DFT results

Calculations on Cu2PtIn [I4/mmm] with PET-MAD-S 1.6 (machine-learned potential) yield a G$_{H}$ of 53.84 GPa, a VRH-averaged elastic modulus E of 143.4 GPa, an elastic constant C$_{11}$ of 197.4 GPa, an elastic constant C$_{12}$ of 129.1 GPa, an elastic constant C$_{13}$ of 117.0 GPa and an elastic constant C$_{33}$ of 167.6 GPa.

With MACE-MPA-0+D3(BJ) (machine-learned potential), we obtain for Ga$_{5}$In$_{3}$Se$_{5}$S$_{3}$ [P3m1] a G$_{H}$ of 20.11 GPa, a VRH-averaged elastic modulus E of 50.28 GPa, an elastic constant C$_{11}$ of 81.04 GPa, an elastic constant C$_{12}$ of 27.21 GPa, an elastic constant C$_{13}$ of 10.55 GPa and an elastic constant C$_{33}$ of 54.07 GPa.

Calculations on AgPt$_{2}$Pd$_{6}$ [Immm] with EAM (force field) yield a G$_{H}$ of 55.79 GPa, a VRH-averaged elastic modulus E of 152.8 GPa, an ω$_{max}$(Γ) of the simulation cell of 190.0 cm⁻¹, an enthalpy of mixing ΔH$_{mix}$ from the I4/mmm end members Pt$_{8}$Ag and Pd$_{8}$Ag of 13.76 meV per atom, a Poisson's ratio (Voigt–Reuss–Hill average) of 0.370 and a speed of sound (longitudinal, polycrystalline) of 4.365 km s⁻¹.

Calculations on Rh$_{3}$Sc$_{2}$Mg$_{2}$ [R$\bar{3}$m] with PET-MAD-S 1.6 (machine-learned potential) yield a G$_{H}$ of 36.18 GPa, a VRH-averaged elastic modulus E of 96.66 GPa, an elastic constant C$_{11}$ of 159.7 GPa, an elastic constant C$_{12}$ of 71.83 GPa, an elastic constant C$_{13}$ of 69.46 GPa and an elastic constant C$_{33}$ of 143.3 GPa.

With SevenNet-0 (machine-learned potential), we obtain for Cu$_{2}$Pt$_{4}$Sc$_{2}$B [I4/mmm] (remark: doubtful: the cell is unstable against strain in DFT) a G$_{H}$ of 22.33 GPa, a VRH-averaged elastic modulus E of 64.16 GPa, an elastic constant C$_{11}$ of 216.9 GPa, an elastic constant C$_{12}$ of 168.2 GPa, an elastic constant C$_{13}$ of 138.8 GPa and an elastic constant C$_{33}$ of 202.8 GPa.

With PET-MAD-S 1.6 (machine-learned potential), we obtain for CaScLiS3 [C2/m] a G$_{H}$ of 39.08 GPa, a VRH-averaged elastic modulus E of 97.30 GPa, a Poisson's ratio (Voigt–Reuss–Hill average) of 0.245, a speed of sound (longitudinal, polycrystalline) of 6.582 km s⁻¹, a transverse acoustic velocity v$_{T}$ in polycrystalline form of 3.826 km s⁻¹ and a θ$_{D}$ from elastic constants of 469.5 K.

With MACE-MPA-0 (machine-learned potential), we obtain for Ag2TiSe3 [Imm2] a G$_{H}$ of 9.79 GPa, a VRH-averaged elastic modulus E of 27.07 GPa, a Poisson's ratio (Voigt–Reuss–Hill average) of 0.382, a speed of sound (longitudinal, polycrystalline) of 3.182 km s⁻¹, a transverse acoustic velocity v$_{T}$ in polycrystalline form of 1.389 km s⁻¹ and a θ$_{D}$ from elastic constants of 155.1 K.

Calculations on sulvanite-type copper vanadium telluride [P$\bar{4}$3m] with PET-OMAD-S (machine-learned potential) yield a G$_{H}$ of 14.19 GPa, a VRH-averaged elastic modulus E of 36.67 GPa, an elastic constant C$_{11}$ of 48.01 GPa, an elastic constant C$_{12}$ of 20.03 GPa, an elastic constant C$_{44}$ of 14.33 GPa and a Poisson's ratio (Voigt–Reuss–Hill average) of 0.292.

As measured, CaWO4 (I41/a) has a shear modulus of 37.23 GPa (tetragonal, 293 K, Hill average of single-crystal elastic constants), a Young's modulus of 96 GPa, a C11 of 152.3 GPa (1.5 K, ultrasound velocities), a C12 of 62.6 GPa (tetragonal, single crystal, 298 K), a C13 of 56.2 GPa (at 300 K) and a C33 of 127 GPa (tetragonal, single crystal, 298 K). Calculations on scheelite calcium tungsten oxide with r²SCAN yield a G$_{H}$ of 38.00 GPa, a VRH-averaged elastic modulus E of 99.22 GPa, an elastic constant C$_{11}$ of 152.3 GPa, an elastic constant C$_{12}$ of 68.44 GPa, an elastic constant C$_{13}$ of 48.04 GPa and an elastic constant C$_{33}$ of 135.7 GPa.

With MACE-MPA-0 (machine-learned potential), we obtain for Ba4CaTe5 [R-3m] a G$_{H}$ of 19.11 GPa, a VRH-averaged elastic modulus E of 47.63 GPa, an elastic constant C$_{11}$ of 53.87 GPa, an elastic constant C$_{12}$ of 16.51 GPa, an elastic constant C$_{13}$ of 22.16 GPa and an elastic constant C$_{33}$ of 52.47 GPa.

Calculations on WMo2Al [Ama2] with PET-MAD-S 1.6 (machine-learned potential) yield a G$_{H}$ of 138.0 GPa, a VRH-averaged elastic modulus E of 336.5 GPa, a Poisson's ratio (Voigt–Reuss–Hill average) of 0.219, a speed of sound (longitudinal, polycrystalline) of 5.924 km s⁻¹, a transverse acoustic velocity v$_{T}$ in polycrystalline form of 3.553 km s⁻¹ and a θ$_{D}$ from elastic constants of 471.5 K.

With PET-MAD-S 1.6 (machine-learned potential), we obtain for MgAg2GeSe4 [I-4] a G$_{H}$ of 13.23 GPa, a VRH-averaged elastic modulus E of 36.30 GPa, an elastic constant C$_{11}$ of 59.20 GPa, an elastic constant C$_{12}$ of 43.12 GPa, an elastic constant C$_{13}$ of 41.46 GPa and an elastic constant C$_{33}$ of 55.32 GPa.

With PET-MAD-S 1.6 (machine-learned potential), we obtain for Ir6Al2B [Fm-3m] a G$_{H}$ of 122.6 GPa, a VRH-averaged elastic modulus E of 319.6 GPa, an elastic constant C$_{11}$ of 432.0 GPa, an elastic constant C$_{12}$ of 190.8 GPa, an elastic constant C$_{44}$ of 123.9 GPa and a Poisson's ratio (Voigt–Reuss–Hill average) of 0.304.

Calculations on CuAuPd$_{2}$ [P4/mmm] with PET-OMat-S (machine-learned potential) yield a G$_{H}$ of 39.65 GPa, a VRH-averaged elastic modulus E of 109.1 GPa, an elastic constant C$_{11}$ of 172.5 GPa, an elastic constant C$_{12}$ of 128.2 GPa, an elastic constant C$_{13}$ of 133.3 GPa and an elastic constant C$_{33}$ of 177.4 GPa.

With r²SCAN, we obtain for magnesium sulphate (MgSO$_{4}$) [Pmn2$_{1}$] a G$_{H}$ of 52.18 GPa, a VRH-averaged elastic modulus E of 130.3 GPa, a Poisson's ratio (Voigt–Reuss–Hill average) of 0.248, a speed of sound (longitudinal, polycrystalline) of 7.035 km s⁻¹ and a transverse acoustic velocity v$_{T}$ in polycrystalline form of 4.071 km s⁻¹.

Calculations on Ga5P3Sb2 [R3m] with PET-OMAD-S (machine-learned potential) yield a G$_{H}$ of 35.04 GPa, a VRH-averaged elastic modulus E of 89.07 GPa, an elastic constant C$_{11}$ of 114.0 GPa, an elastic constant C$_{12}$ of 40.69 GPa, an elastic constant C$_{13}$ of 35.65 GPa and an elastic constant C$_{33}$ of 132.3 GPa.

Calculations on CdZnMgSSe$_{2}$ [Cc] with PET-OMat-S+D3(BJ) (machine-learned potential) yield a G$_{H}$ of 18.49 GPa, a VRH-averaged elastic modulus E of 50.01 GPa, an ω$_{max}$(Γ) of the simulation cell of 354.1 cm⁻¹, an enthalpy of mixing ΔH$_{mix}$ from the Cmc21 end members MgCd$_{2}$SSe$_{2}$ and MgZn$_{2}$SSe$_{2}$ of 0.343 meV per atom, a Poisson's ratio (Voigt–Reuss–Hill average) of 0.352 and a speed of sound (longitudinal, polycrystalline) of 4.269 km s⁻¹.

With MACE-MPA-0+D3(BJ) (machine-learned potential), we obtain for ScSb$_{3}$Se$_{4}$TeS [Pm] a G$_{H}$ of 17.56 GPa, a VRH-averaged elastic modulus E of 45.21 GPa, an ω$_{max}$(Γ) of the simulation cell of 240.8 cm⁻¹, an enthalpy of mixing ΔH$_{mix}$ from the Pm end members ScSb$_{3}$Se$_{4}$Te$_{2}$ and ScSb$_{3}$Se$_{4}$S$_{2}$ of 14.98 meV per atom and a Poisson's ratio (Voigt–Reuss–Hill average) of 0.287.

Calculations on CsGaC2S6 [R-3] with PET-OMat-S (machine-learned potential) yield a G$_{H}$ of 8.68 GPa, a VRH-averaged elastic modulus E of 22.91 GPa, an elastic constant C$_{11}$ of 48.83 GPa, an elastic constant C$_{12}$ of 11.92 GPa, an elastic constant C$_{13}$ of 11.52 GPa and an elastic constant C$_{33}$ of 28.37 GPa.

Calculations on ZrNbRuC [P-6m2] with PET-MAD-S 1.6 (machine-learned potential) yield a G$_{H}$ of 72.91 GPa, a VRH-averaged elastic modulus E of 196.0 GPa, an elastic constant C$_{11}$ of 352.4 GPa, an elastic constant C$_{12}$ of 108.6 GPa, an elastic constant C$_{13}$ of 146.7 GPa and an elastic constant C$_{33}$ of 388.9 GPa.

With GGA-PBEsol, we obtain for Cs2ScInI4Br2 [P-1] a G$_{H}$ of 4.97 GPa, a VRH-averaged elastic modulus E of 13.43 GPa, a Poisson's ratio (Voigt–Reuss–Hill average) of 0.352, a speed of sound (longitudinal, polycrystalline) of 2.227 km s⁻¹ and a transverse acoustic velocity v$_{T}$ in polycrystalline form of 1.063 km s⁻¹.

Calculations on Cd$_{2}$GeSiAs$_{4}$ [I$\bar{4}$] with LDA yield a G$_{H}$ of 33.30 GPa, a VRH-averaged elastic modulus E of 85.84 GPa, an elastic constant C$_{11}$ of 101.4 GPa, an elastic constant C$_{12}$ of 52.30 GPa and an elastic constant C$_{13}$ of 53.69 GPa.

With EAM (force field), we obtain for Cu5Ag [P-6m2] a G$_{H}$ of 22.32 GPa, a VRH-averaged elastic modulus E of 62.92 GPa, an elastic constant C$_{11}$ of 140.4 GPa, an elastic constant C$_{12}$ of 109.1 GPa, an elastic constant C$_{13}$ of 83.31 GPa and an elastic constant C$_{33}$ of 217.2 GPa.

With LDA, we obtain for TiCsO$_{6}$Br [P312] a G$_{H}$ of 24.57 GPa, a VRH-averaged elastic modulus E of 65.32 GPa, an elastic constant C$_{11}$ of 145.6 GPa, an elastic constant C$_{12}$ of 88.92 GPa and an elastic constant C$_{13}$ of 25.73 GPa.